Computed values

Within vdW-DF2, orthorhombic CdSnS3 [Pnma, orthorhombic] is found to have a formation energy of -0.42 eV per atom. Within PBEsol, orthorhombic BaAg2P4 [Fddd, orthorhombic] is found to have a formation energy of -0.31 eV per atom. Within PET-MAD-S 1.6 (machine-learned potential), rhombohedral RbClF6 [R-3m, rhombohedral] is found to have a formation energy of -1.30 eV per atom. Measurements on Cu2ZnSnS4 (I-4) find a formation enthalpy of -468 kJ/mol (at 298 K, by reaction calorimetry from simple sulphides). Within r²SCAN, wurtzstannite Cu2ZnSnS4 is found to have a formation energy of -0.58 eV per atom. TlSe-type InGaSe2 was studied in SCAN+rVV10, where its formation energy equals -0.57 eV per atom. Within HSE06, tetragonal Ti3AuRh2 [P4/mmm, tetragonal] (remark: doubtful) is found to have a formation energy of -0.77 eV per atom. orthorhombic Mg5S3SeTe [Imm2, orthorhombic] was studied in PBEsol, where its formation energy equals -1.23 eV per atom. Within LDA, trigonal TaTi2C2N [P3m1, trigonal] is found to have a formation energy of -1.21 eV per atom.